First-principles data

r2SCAN-L predicts that B1 Ni1 Rh2 Sc1 in P4/mmm has a DOS near EF (about ±0.4 eV) of 0.164 states/eV per atom. r²SCAN predicts that Ag1 Fr3 K2 P2 in R-3m has an electron effective mass of 0.19 m0. HSE06 gives the neutral strontium self-interstitial (Sr_i) in Ag1 O6 Sr5 in C2/m (36-atom host supercell, chemical potentials taken from the elemental phases) (remark: doubtful: it includes the strain energy of another functional's geometry) a formation enthalpy of -4.00 eV. PBEsol gives the (11-20) facet of Al5 P1 Sb4 in R3m (slab thickness = 4.3 Å) an electron affinity (EA) of 3.81 eV. optB86b-vdW predicts that Co1 Rh2 Ti2 Zr1 in I4mm has a DOS near EF (about ±0.4 eV) of 0.923 states/eV per atom. HSE06 gives the (100) facet of Mg4 Sc1 Se5 in I4/mmm (slab thickness = 3.8 Å) (remark: doubtful: it includes the strain energy of another functional's geometry) a surface formation energy of 0.62 J m⁻². PET-OMAD-S (machine-learned potential) predicts that Bi2 Ca1 Li2 Na2 in R-3m has a formation energy per atom of -0.61 eV/atom. HSE06 gives the (110) surface of W5Ir4Ni in P4/mmm (3.9 Å film) (remark: doubtful) a DOS near EF (about ±0.2 eV) of 0.609 states/eV per atom. GW (G0W0@r2SCAN) gives 15R-zinc sulfide in R3m a calculated maximum bandgap in the neighbourhood of the Fermi energy of 3.683 eV and a calculated E_gap (HOMO-LUMO) of 3.683 eV. When ZnS (sphalerite, F-43m) is measured, the band gap is 3.54 eV (298 K). r2SCAN+D3(BJ) gives Ag4 Au4 Pd1 in I4/mmm a DOS near EF (about ±0.2 eV) of 0.233 states/eV per atom. revTPSS predicts that Ag6 Sb1 Sn1 in P4/mmm (remark: doubtful) has a DOS near EF (about ±0.4 eV) of 0.282 states/eV per atom. PBEsol gives I3 Li2 Tl1 in P-4m2 an atomic volume of 32.9 Å3/atom. PBEsol predicts that a neutral N interstitial in TiVGe in I4/mmm (30-atom cell, from the pure elements) has a formation enthalpy of -2.55 eV. HLE16 predicts that lutetium substituting for platinum (LuPt) in LT-TiPtGe (12.5% Lu-doped) (remark: doubtful: the cells may differ in a second way, such as a distortion that only some of them made, so their differences needn't come from the stated change) has a largest atomic spin magnetic moment of 1.603 μ_B. MACE-MPA-0 (machine-learned potential) predicts that Au4 Cs3 O4 Rb1 in Imm2 has a transverse wave speed cT in a polycrystalline solid of 1.161 km s⁻¹ and a Debye temperature from elastic constants of 128.1 K. HSE12s gives the (110) facet of Al1 Mo1 Ru1 in I4mm (slab thickness = 6.2 Å) a DOS near EF (about ±0.2 eV) of 0.525 states/eV per atom. SG4 gives ruthenium substituting for molybdenum (RuMo) in C4 Mo1 N1 Ti4 in R-3m (1/4 substitution) (remark: doubtful: it includes the strain energy of another functional's geometry) a substitution energy E_sub of 1.77 eV. PBEsol gives the (100) facet of Au5 Ga2 Ge2 in C2/m (slab thickness = 10.7 Å) a calculated energy band gap of 0.00 eV. AM05 gives a neutral oxygen vacancy (VO) (next to 1 Ag, 2 Pt and 1 Sc) in Ag1 O4 Pt1 Sc1 in Imma (28-atom host supercell, chemical potentials taken from the elemental phases) (remark: doubtful: it includes the strain energy of another functional's geometry) a formation enthalpy of 2.33 eV. OFR2 predicts that Ni2 Rh1 Zn3 in P4/mmm has a DOS near EF (about ±0.4 eV) of 0.418 states/eV per atom. r²SCAN predicts that Co4 Ge1 Mn4 Sn3 Ti4 in P-43m has an atomic volume of 13.2 Å3/atom. LDA predicts that scandium substituting for zirconium (ScZr) (3-fold site) in Zr3AlC2 MAX phase (16.7% Sc-doped) has a DOS near EF (about ±0.4 eV) of 0.408 states/eV per atom. SOGGA gives the (110) facet of In4 Rh5 Zr1 in P4/mmm (slab thickness = 9.2 Å) a work function of 4.55 eV. r2SCAN+D3(BJ)-ATM gives a neutral nitrogen vacancy (VN) in As2 In4 N1 P1 in P-42m (32-atom host supercell, chemical potentials taken from the elemental phases) a formation enthalpy of 1.34 eV. r²SCAN gives the (11-20) surface of Ti4SbN2S in P-6m2 (4.8 Å film) a calculated energy band gap of 0.00 eV. HISS gives the (010) facet of Cd4 Hg1 S4 Se1 in Cm (slab thickness = 4.2 Å) a calculated energy band gap of 3.14 eV. rVV10 gives Hf1 S2 Se4 Zr2 in Cm a mh* (harmonic average over directions) of 0.367 m0. AM05 predicts that aluminum substituting for magnesium (AlMg) (next to 2 Ag, 1 Au, 5 La and 4 Mg) in Ag1 Au1 La2 Mg4 in Amm2 (1/16 substitution) has a DOS near EF (about ±0.4 eV) of 0.637 states/eV per atom. r2SCAN+D3(BJ) predicts that a neutral H interstitial in CdSnS2 in P4/mmm (32-atom cell) has a DOS near EF (about ±0.4 eV) of 0.121 states/eV per atom. HSE06 gives the (010) facet of AgF2 (silver(II) fluoride) in Pbcn (slab thickness = 5.3 Å) an electron affinity (EA) of 7.58 eV. PET-OMAD-S (machine-learned potential) gives a neutral molybdenum vacancy (VMo) in Mo1 Ta1 W2 in P4mm (32-atom host supercell, chemical potentials taken from the elemental phases) a formation enthalpy of 3.39 eV. PBEsol gives tetragonal lead titanate in P4mm a unit-cell parameter a of 3.875 Å, a lattice constant c of 4.190 Å, a ρ_calc of 7.997 g/cm^3, an average nearest-neighbor distance ⟨dNN⟩ of 1.999 Å and a mean nearest-neighbour (NN) distance of titanium for a coordination number of 5 of 1.929 Å. Experimentally, it has a = 3.897 Å (tetragonal perovskite, ceramic, X-ray diffraction) and a density of 7.94 g/cm³.